PBEsol predicts that ZrN in No. 194 has a cell parameter a of 3.171 Å, a c of 5.644 Å, a calculated density of 7.112 g cm⁻³, a mean NN distance of 2.311 Å and a minimum atomic pair distance r_min of 2.311 Å. Experiment gives ZrN (cubic, Fm-3m) a density of 7.09 g/cm³ (298 K). PBEsol predicts that KNaAl2Te4 in No. 97 has a cell parameter a of 8.316 Å, a c of 6.843 Å, a calculated density of 4.396 g cm⁻³, a mean NN distance of 2.841 Å and a mean interatomic distance between aluminum and its 4 nearest neighbouring atoms of 2.648 Å. PBE+D3(BJ) gives alpha-BeCl2 in No. 72 a cell parameter a of 5.202 Å, a b-axis lattice constant of 9.826 Å, a c of 5.188 Å, a calculated density of 2.002 g cm⁻³, a mean NN distance of 2.026 Å and a mean interatomic distance between chlorine and its 2 nearest neighbouring atoms of 2.026 Å. In the lab, BeCl2 (Ibam) shows a = 5.285, b = 9.807, c = 5.227 Å (diffraction, on the paper's own axes) and a density of 1.89 g/cm³ (α' (metastable, orthorhombic body-centred, SiS2 type), X-ray). PBEsol gives a scandium substitutional on titanium in TiSi3C4 in No. 115 (1/4 substitution) a cell parameter a of 3.134 Å, a c of 9.095 Å, an avg. dopant–NN distance (4 neighbors) of 2.148 Å and a relative change in mean atomic volume of 1.240 %. PBE predicts that SiGe in No. 44 has a cell parameter a of 3.965 Å, a b-axis lattice constant of 6.860 Å and a c of 6.871 Å. r²SCAN+D3(BJ) gives an arsenic substitutional on selenium (site 3 of 3) in TiSn2Se6 in No. 164 (1/24 substitution) a cell parameter a of 3.736 Å, a c of 18.59 Å, an avg. dopant–NN distance (3 neighbors) of 2.706 Å and a relative change in mean atomic volume of -0.147 %. PBEsol gives a two-dimensional (2D) nanosheet of GePtS2Se2 a cell parameter a of 3.539 Å, a b-axis lattice constant of 6.137 Å and a separation of the outermost nuclei along the surface normal of 2.841 Å. r2SCAN gives an iron substitutional on silicon in Al2GeSiO7 in No. 8 (1/4 substitution) a cell parameter a of 6.377 Å, a b-axis lattice constant of 7.825 Å, a c of 4.953 Å, an avg. dopant–NN distance (4 neighbors) of 1.754 Å and a relative change in mean atomic volume of 1.245 %. PBEsol predicts that a zinc substitutional on silicon (next to 5 Si, 2 Ta and 3 W) in TaWGeSi3 in No. 38 (1/18 substitution) has a cell parameter a of 4.606 Å, a b-axis lattice constant of 4.606 Å, a c of 8.098 Å, an avg. dopant–NN distance (10 neighbors) of 2.690 Å and a relative change in mean atomic volume of 0.438 %. PBEsol predicts that CoPdGeSi in No. 4 has a cell parameter a of 4.694 Å, a b-axis lattice constant of 4.691 Å, a c of 4.720 Å, a calculated density of 8.502 g cm⁻³, a mean NN distance of 2.402 Å and an interaxial angle β in the conventional cell of 90.56 °. r2SCAN gives NaLuS2 in R-3m a cell parameter a of 3.888 Å, a c of 19.78 Å, a calculated density of 5.042 g cm⁻³, a mean NN distance of 2.740 Å and a minimum atomic pair distance r_min of 2.692 Å. When it is measured, a = 3.891, c = 19.85 Å (300 K, diffraction). r2SCAN gives a molybdenum substitutional on titanium in ZrTi2N3 in No. 139 (1/10 substitution) a cell parameter a of 3.101 Å, a c of 13.13 Å, an avg. dopant–NN distance (6 neighbors) of 2.251 Å and a relative change in mean atomic volume of 0.272 %.